DFT results

When a (100) film of InGa2P2As (about 8 Å thick (on the ordered crystal's own axes), with N for the outermost As) is calculated with HSE06@PBE, the electron affinity is 4.03 eV.
When a Cd(As)^{0} center in CdPt5As in P4/mmm (28 atoms per supercell) is calculated with DFT-PBE, the mean outward shift of the defect site's first shell of neighbours is 0.112 Å and the largest shift of a host atom is 0.117 Å.
When SnGe3TeSe3 in Pm is calculated with rVV10, the lattice constant a is 4.578 Å, the lattice constant b is 4.096 Å, the lattice constant c is 11.58 Å, the density is 5.361 g/cm³, the mean distance to the nearest neighbour is 2.666 Å and the mean distance from Ge to its 3 nearest neighbours is 2.706 Å.
Measurements on bulk AlN (zinc blende, F-43m) find a band gap of 5.34 eV (indirect). We ran HSE06@PBE on the (110) surface of AlN in F-43m (10.8 Å film) and found that its computed band gap is 3.88 eV.
We ran optB86b-vdW on a neutral H interstitial in MgZnF4 in Cmmm (under -2% of biaxial strain in the (001) plane ({001} on the underlying tetragonal axes), 24-atom cell, from the pure elements) (remark: doubtful: it includes the strain energy of another functional's geometry) and found that its formation energy is 2.95 eV.
We ran PBE+D3(BJ) on a (1 1 0) slab of cadmium telluride (thickness t = 4.7 Å) (remark: doubtful: it includes the strain energy of another functional's geometry) and found that its surface energy is 0.32 J/m2.
When a sheet of monoclinic GaTe in C2/m (1 layer) is calculated with PBE+D3, the electron affinity is 3.50 eV.
When ZnHgCdS3 in P3m1 is calculated with PET-MAD-S 1.6 (machine-learned potential), the elastic constant C44 is 16.01 GPa.
When Gd8O8Se3S in P-3m1 is calculated with SevenNet-l3i5 (machine-learned potential), the formation energy is -3.09 eV/atom.
When undoped SiSe2 (phase not stated) is measured, the band gap is 2.4 eV. When As substituting for Se in SiSe2 in C2/c (1 in 24) is calculated with HSE06@PBE (remark: doubtful), the computed widest gap near the Fermi level is 1.227 eV.
We ran DFT-PBEsol on GaIn3SbP3 in R3m and found that its shear modulus (Hill average) is 30.21 GPa, its Young's modulus (Hill average) is 77.83 GPa, its highest zone-centre vibration of the computed cell is 308.0 cm⁻¹, its energy of mixing from In3GaP4 and In3GaSb4 in the P-43m structure is 44.58 meV/atom, its Poisson's ratio (Hill average) is 0.288 and its Vickers hardness (empirical estimate) is 4.561 GPa.
We ran DFT-PBEsol on a neutral Sn vacancy in Cu2ZnSnS4 in I-4 (32-atom cell, from the pure elements) and found that its formation energy is 3.30 eV.
We ran PET-MAD-S 1.6 (machine-learned potential) on a Be(Al) center in chalcopyrite copper aluminum diselenide in I-42d (substituted fraction x = 1/8) and found that its substitution energy is 0.53 eV.
When a (0 0 1) slab of ordered Sn0.5Ge0.5O2 in P-421m (thickness t = 12.2 Å) is calculated with RPBE+D3, the ionization potential is 5.71 eV.
As measured, HfSiO4 (I41/amd) has a volume of 10.73 Å³/atom (diffraction). When hafnium silicate in I41md is calculated with r2SCAN+rVV10, the volume is 10.1 Å³/atom.
When a Cu(i)^{0} center in SnNaSb in P63mc (24-atom supercell, referenced to the pure elements) is calculated with DFT-r2SCAN (remark: doubtful), the formation energy is 1.07 eV.
When Pd5CuP2As2 in Fmm2 is calculated with DFT (LDA) (remark: doubtful: it includes the strain energy of another functional's geometry), the energy of mixing from Cu3PAs and Pd3PAs in the Pmm2 structure is 13.77 meV/atom.
We ran PBEsol+D3(BJ) on a V(Li)^{0} center in lithium chloride in Immm (biaxially strained by -2% in the (110) plane, supercell of 32 atoms, lithium-rich) (remark: doubtful: it includes the strain energy of another functional's geometry) and found that its formation energy is 5.00 eV.
When a (1 0 0) slab of ordered PtGe0.5Si0.5 in Pmn21 (thickness t = 5.4 Å) is calculated with PBEsol+SOC, the density of states within about 0.2 eV of the Fermi level is 0.479 states/eV per atom.
When ordered Ge0.25Si0.75O2 in C2 is calculated with HSE06@PBE, the computed widest gap near the Fermi level is 6.736 eV and the computed gap between filled and empty levels is 6.736 eV.
When a (0 0 1) slab of antimony trioxide in Pccn (thickness t = 5.4 Å) is calculated with PBEsol+D3(BJ) (remark: doubtful: it includes the strain energy of another functional's geometry), the surface energy is 1.13 J/m2.
We ran DFT (LDA) on a (0 1 0) slab of SnZnHf4 in C2/m (thickness t = 5.4 Å) and found that its density of states within about 0.2 eV of the Fermi level is 1.115 states/eV per atom.
We ran HSE06@PBE on Al4Ga2SbPAs4 in C222 and found that its computed band gap is 1.64 eV.
When a (1 0 1) slab of ThCr2Si2-type Co2SrP2 (thickness t = 10.6 Å) is calculated with DFT-PBEsol, the surface energy is 1.30 J/m2.
When the (11-20) surface of MgSnSTe in R3m (6.1 Å film) is calculated with SevenNet-l3i5 (machine-learned potential), the surface energy is 0.23 J/m2.
Experiment gives undoped MgTe (β, wurtzite, P63mc) a band gap of 3.49 eV (direct). When an In(Mg) center in wurtzite magnesium telluride (substituted fraction x = 1/18) is calculated with DFT-HSE06, the computed widest gap near the Fermi level is 1.641 eV, the computed gap between filled and empty levels is 0.267 eV and the largest spin moment on one atom is 0.246 μB.
We ran DFT (LDA) on a (100) film of NiPt (about 9 Å thick ({111} on the underlying cubic axes)) and found that its density of states within about 0.2 eV of the Fermi level is 1.852 states/eV per atom, its spin polarisation near the Fermi level is -55.17 % and its largest spin moment on one atom is 0.771 μB.
We ran DFT-PBEsol on Li2ZrSiO5 in P4/nmm and found that its density is 3.607 g/cm³, its mean distance to the nearest neighbour is 1.807 Å, its lattice constant a is 6.766 Å, its lattice constant c is 4.288 Å and its mean distance from Zr to its nearest neighbour is 1.926 Å.
When a (11-20) slab of InCu2AlO4 in P-3m1 (thickness t = 6.2 Å) is calculated with MACE-MPA-0 (machine-learned potential), the surface energy is 0.64 J/m2.
We ran DFT-PBEsol on a (1 0 1) slab of Tl2Au in I4/mcm (thickness t = 11.1 Å) and found that its work function is 3.81 eV.
When a V(In)^{0} center (site 1 of 2) in ordered Sc0.5In0.5N in P2/m (24-atom supercell, referenced to the pure elements) is calculated with DFT-PBEsol, the formation energy is 4.84 eV.
We ran WC on P substituting for S (site 3 of 4) in a sheet of Hf3S4Se2 (1 in 12) (remark: doubtful) and found that its work function is 6.13 eV.